## hexagonal La$_{2}$O$_{2}$S (11-20) (P-3m1), 6.0 Å film
PBEsol results
ionization potential (IP): 4.03 eV

## Cd$_{3}$SeTe$_{2}$ (010) (Imm2), 13.8 Å film
HSE06@PBE results
ionization potential (IP): 5.78 eV

## Sr$_{2}$TiSnO$_{6}$ (100) (I4/m), 8.4 Å film
PBEsol results
ionization potential (IP): 6.24 eV

## tetradymite-type Sb$_{2}$SeTe$_{2}$, sheet, 3 layers
r²SCAN results
ionization potential (IP): 4.66 eV

## GeSb$_{2}$Se$_{2}$Te$_{2}$, sheet
r2SCAN+rVV10 results
remark: doubtful
ionization potential (IP): 6.05 eV

## GeBi2Te4 (R-3m), sheet, 1 layer
rev-vdW-DF2 results
ionization potential (IP): 5.37 eV

## wurtzite CdS (11-20), 10.5 Å film
PBE results
ionization potential (IP): 6.06 eV
experimental value: CdS (P63mc): ionisation energy = 7.26 eV (photoemission)

## K$_{2}$AgTaS$_{4}$ (010) (Fddd), 10.1 Å film
PBE results
ionization potential (IP): 5.05 eV

## GaAlSb2 (R3m), (11-20) surface, 8.8 Å film
LDA results
ionization potential (IP): 4.91 eV

## Si2N2O (Cmc21), (010) surface, 5.5 Å film
PBE0@PBE results
ionization potential (IP): 7.69 eV

## InAl$_{2}$As$_{3}$ (100) (I-4m2), 4.1 Å film
PBE0@PBE results
ionization potential (IP): 6.09 eV

## β-ZrNCl, sheet, 1 layer
LDA results
ionization potential (IP): 6.92 eV

## PbS, (110) film, about 8 Å thick, with Zn for the outermost Pb
HSE06 results
ionization potential (IP): 6.01 eV

## Ba$_{2}$CaB$_{2}$O$_{6}$ (100) (C2/m), 12.6 Å film
PW91 results
ionization potential (IP): 4.07 eV

## rhombohedral Sb$_{2}$Se$_{3}$, sheet, 2 layers
PBE+D3(BJ) results
ionization potential (IP): 5.15 eV
experimental value: Sb2Se3 (orthorhombic, Pbnm setting, Pnma): ionisation energy = 5.13 eV ((100) face, XPS valence band edge and secondary electron cut-off)

## ordered AlP$_{0.5}$As$_{0.5}$ (11-20) (P3m1), 7.9 Å film
PBEsol results
ionization potential (IP): 5.70 eV

## SiSn (F-43m), (110) surface, 8.6 Å film, hydrogen-capped
HSE06@PBE results
ionization potential (IP): 4.93 eV

## In$_{2}$BAs$_{3}$ (11-20) (P3m1), 8.1 Å film
PBEsol results
ionization potential (IP): 4.78 eV

## B1 MgS (001), 10.4 Å film
HSE06@PBE results
ionization potential (IP): 6.24 eV

## yellow TlI, sheet, 2 layers
HSE06@PBE results
ionization potential (IP): 5.54 eV
experimental value: TlI (Cmcm): ionisation energy = 5.6 eV (photoelectric emission)

## fluorite-type SrCl$_{2}$ (111) (Fm-3m), 8.0 Å film
PBEsol results
ionization potential (IP): 7.23 eV

## cubic SbNa3 (Fm-3m), (110) surface, 10.7 Å film
PBE results
ionization potential (IP): 3.25 eV
experimental value: SbNa3 (P63/mmc): ionisation energy = 3.1 eV (film, effective photoemission threshold of photocathode)

## BiSb3SeTe5 (Cm), sheet, 2 layers
PBE+D3(BJ) results
ionization potential (IP): 4.75 eV

## A-type Y$_{2}$O$_{3}$ (11-20) (P-3m1), 7.3 Å film
RPBE results
ionization potential (IP): 4.05 eV